Calculated properties

tantalum(III) chloride in C2/m, #12 / r2SCANh / unit-cell parameter a: 6.198 angstrom / b-axis lattice constant: 9.861 angstrom / c-axis length: 6.630 angstrom / unit-cell angle β: 105.69 deg
titanium aluminium carbide 312 in P63/mmc, #194 / BLYP / isotropic modulus of rigidity: 114 GPa / orientation-averaged Young's modulus: 271 GPa / ν_iso: 0.184 / elastic stiffness c11: 324 GPa / elastic stiffness c12: 69.5 GPa / elastic stiffness c13: 60.0 GPa [experimental value: shear modulus 124 GPa (295 K, pulse-echo ultrasound), Young's modulus 304 GPa (polycrystal, fine-grained), Poisson's ratio 0.2]
zinc hexathiohypodiphosphate in C2/m, #12, on the r2SCAN+rVV10 structure / CAM-B3LYP / calculated energy gap: 6.0 eV [experimental value: band gap 3.4 eV]
rutile zinc(II) fluoride in P42/mnm, #136 / PET-OMat (a learned potential that was trained on PBE), at its own relaxed structure and not DFT's / volume per atom: 12 Å^3/atom [experimental value: volume 11.56 Å³/atom (293 K, diffraction)]
intermetallic Pt2Al3 in P-3m1, #164 / OFR2 / volume per atom: 16 Å^3/atom
scheelite-type calcium wolframate / vdW-DF-cx / volume per atom: 13 Å^3/atom [experimental value: volume 13.03 Å³/atom (diffraction)]
barium thorium selenide (Ba3ThSe7) in Imm2, #44 / r2SCAN-L / volume per atom: 32 Å^3/atom
cobalt titanium trioxide in R-3, #148 / PBE+U / spin moment per Co atom: 2.55 Bohr magnetons [experimental value: ordered moment 3.08 μB (ilmenite, for Co, 1.5 K, neutron powder diffraction)]
rubidium silver vanadium sulfide (Rb2AgVS4) in Fddd, #70 / RPBE / formation energy per atom: -1.0 eV atom⁻¹
rock-salt lithium chloride / BLYP / frequency of the highest optical mode at Γ with LO–TO splitting: 365 cm^-1 / zone-center LO phonon frequency: 365 cm^-1 [experimental value: zone-centre LO phonon 398 cm⁻¹ (derived from TO frequency and measured dielectric constants, Lyddane-Sachs-Teller relation)]
magnesium gallium sulfide in C2/c, #15 / HSE / calculated energy gap: 3.2 eV
intermetallic LaIn3 in Pm-3m, #221 / RPBE / volume per atom: 29 Å^3/atom
tetragonal Ru2Ge3 / rev-vdW-DF2 / volume per atom: 15 Å^3/atom [experimental value: volume 14.76 Å³/atom (diffraction)]
RuIn3 in P42/mnm / SCAN / volume per atom: 22 Å^3/atom
C-type yttrium sesquioxide / r2SCAN0 / calculated energy gap: 6.7 eV [experimental value: band gap 5.6 eV (cubic)]
calcium titanosilicate in C2/c, #15 / LDA / calculated lowest direct bandgap: 3.24 eV
thallium tin sulfide (Tl2SnS3) in C2/m, #12 / r²SCAN / volume per atom: 28 Å^3/atom [experimental value: volume 27.15 Å³/atom (diffraction)]
α-caesium chloride in Pm-3m, #221 / BEEF-vdW / isotropic modulus of rigidity: 6.67 GPa / orientation-averaged Young's modulus: 17.1 GPa / ν_iso: 0.278 / elastic stiffness c11: 30.8 GPa / elastic stiffness c12: 3.8 GPa / elastic stiffness c13: 3.8 GPa [experimental value: shear modulus 10.1 GPa, Young's modulus 25 GPa (cubic, polycrystal, 293 K), Poisson's ratio 0.27, C11 36.44 GPa (single crystal, 298 K), C12 8.82 GPa (CsCl type, single crystal, 298 K, adiabatic)]
trirutile-type nickel tantalate / RPBE / spin moment per Ni atom: 1.58 Bohr magnetons [experimental value: ordered moment 1.6 μB (for Ni, 1.5 K, neutron powder diffraction)]
manganese niobium oxide (Mn4Nb2O9) in P-3c1, #165, on the r2SCAN+D4 structure / HSE (remark: on the structure from r²SCAN+D4, of the electrons alone, at long wavelengths) / refractive index: 2.18 / birefringence: 0.0800
YLF (lithium yttrium tetrafluoride) / r2SCAN+D3 (remark: the highest of several in any direction) / zone-center LO phonon frequency: 597 cm^-1
B2 ScCu / optB88-vdW / volume per atom: 17 Å^3/atom [experimental value: volume 17.26 Å³/atom (diffraction)]
YAG (yttrium aluminium garnet) / BLYP / longitudinal sound speed: 8.27 km/s / transverse elastic wave velocity: 4.84 km/s / Debye temperature: 710 K [experimental value: longitudinal speed of sound 8.52 km/s (garnet, 298 K, zero-pressure intercept of fit to high-pressure data, sideband fluorescence), transverse speed of sound 4.95 km/s, Debye temperature 750 K (single crystal)]
manganomanganic oxide in I41/amd, #141 / r2SCANh (remark: in its own antiferromagnetic order) / magnetic moment: 0.0 Bohr magnetons per atom [experimental value: saturation moment per atom 0.2643 μB (spinel, single crystal, magnetometry)]
rhenium boride (Re3B) in Cmcm, #63 / r²SCAN / volume per atom: 12 Å^3/atom [experimental value: volume 12.21 Å³/atom (diffraction)]
intermetallic IrSn2 in Fm-3m, #225 / RPBE / volume per atom: 23 Å^3/atom [experimental value: volume 21.22 Å³/atom (diffraction)]
manganese boride (Mn3B4) in Immm, #71 / r2SCAN+rVV10 / spin moment per Mn atom: 2.44 Bohr magnetons [experimental value: ordered moment 0.44 μB (orthorhombic, for Mn, 4.2 K, Mn II site)]
D03 Fe3Ga / r2SCAN+D4 / volume per atom: 12 Å^3/atom [experimental value: Fe3Ga (Pm-3m): volume 12.67 Å³/atom (diffraction)]
chalcopyrite copper indium ditelluride / optB86b-vdW / elastic stiffness c33: 61.3 GPa / elastic stiffness c44: 25.8 GPa / elastic stiffness c66: 26.5 GPa
defect chalcopyrite mercury selenogallate / r²SCAN / unit-cell parameter a: 5.812 angstrom / c-axis length: 10.838 angstrom [experimental value: a = 5.693, c = 10.826 Å (X-ray diffraction)]
monoclinic CuO in C2/c / rVV10 / magnetic moment: 0.0 Bohr magnetons per atom
intermetallic Cu6Sn5 in C2/c, #15 / r²SCAN / formation energy per atom: 0.0 eV atom⁻¹ [experimental value: formation enthalpy -77.4 kJ/mol (η', 298 K)]